{"formula": "LiC", "sg": "Immm", "case": "+4.5% biaxial strain in the (001) plane, other dimensions held", "xc": "MACE-MPA-0 (machine-learned potential)", "remark": "without LO-TO splitting", "highest phonon wavenumber at q = 0 (without LO–TO splitting) [cm^-1]": 1766, "experiment": "unstrained LiC (Immm): highest zone-centre phonon 1872 cm⁻¹ (powder, Raman at room temperature)"}
{"formula": "ZrTaSi2", "sg": "R-3m", "case": "on the lattice of TiTaSi2", "xc": "GGA-PBE", "calculated band gap [eV]": 0.00}
{"formula": "Na8InHg3Pb4", "sg": "P-6m2, hexagonal", "case": "+3% biaxial strain in the (0001) plane, other dimensions held", "xc": "PET-MAD-S 1.6 (machine-learned potential)", "energy difference ΔE with respect to the unstrained lattice [meV atom⁻¹]": 10.12, "⟨σ_∥⟩ (tension positive) [GPa]": 1.753}
{"formula": "Mn2FeGaO5", "sg": "P6_3/mmc, hexagonal", "xc": "PBE+U", "magnetic moment [μB per atom]": 0.00}
{"formula": "LiScCr2O4", "sg": "Pmmm, orthorhombic", "xc": "GGA-PBEsol", "remark": "doubtful: it includes the strain energy of another functional's geometry", "ΔE_f [eV atom⁻¹]": -2.15}
{"formula": "Zn3CdSn2O8", "sg": "Pm", "case": "-3.6% uniaxial strain along [001], other dimensions held", "xc": "AM05", "m_e* [m0]": 0.17}
{"formula": "L12 Au3Ni", "case": "at 6 GPa", "xc": "PET-OMat-S (machine-learned potential)", "remark": "without LO-TO splitting", "highest phonon wavenumber at q = 0 (without LO–TO splitting) [cm^-1]": 178}
{"formula": "HfNb2TiSi8", "sg": "Cm", "xc": "GGA-PBEsol", "volume [Å³ per atom]": 14.8}